| crystal | space group | functional | volume [Å³/atom] | expt. |
|---|---|---|---|---|
| Cs₂HfO₃ | Cmcm, #63 | hybrid DFT (HSE06) | 23 | - |
| CsSn2I5 | I4/mcm | r²SCAN+rVV10 | 41 | - |
| RbVB2O6 | Pmn21 | DFT (r2SCAN) | 13 | - |
| BaPtP | P2₁3, #198 | r²SCAN+rVV10 | 23 | - |
| RhTeCl | C2/m, #12 | r²SCAN+rVV10 | 23 | - |
| BaPtSi₃ | I4mm, #107 | DFT (PBE) | 20 | - |
| Hf₅Ge₃Si | P6₃/mcm, #193 | DFT (r2SCAN) | 18 | - |
| Zn₃V₂O₈ (trizinc divanadate) | R3̄m, #166 | DFT (r2SCAN) | 11 | - |
| LiInCO4 | Pnma | DFT (PBEsol) | 10 | - |
| NiPtSi | P-62m | DFT (r2SCAN) | 13 | - |
| CeRhAs | Pnma | r²SCAN+rVV10 | 20 | volume 19.92 Å³/atom (diffraction) |
| NiRh₂Sb₃Te₃ | Pmn2₁, #31 | DFT (r2SCAN) | 23 | - |
| HgTi(AsO₄)₂ | C2/m, #12 | r²SCAN+rVV10 | 14 | - |
| UAl₂Si₂ | Cmmm, #65 | DFT (r2SCAN) | 17 | - |
| cubic strontium difluoride | Fm3̄m, #225 | r²SCAN+U | 16 | volume 15.54 Å³/atom (diffraction) |
| scheelite-type strontium chromate(VI) | - | r²SCAN+rVV10 | 14 | SrCrO4 (P21/c): volume 14.26 Å³/atom (diffraction) |